Computed values

PtS [P42/mmc], +1% uniaxial strain along [100] | GGA-PBEsol | volume per atom: 18.4 Å^3/atom [observed: unstrained PtS (P42/mmc): volume = 18.36 Å³/atom (diffraction)]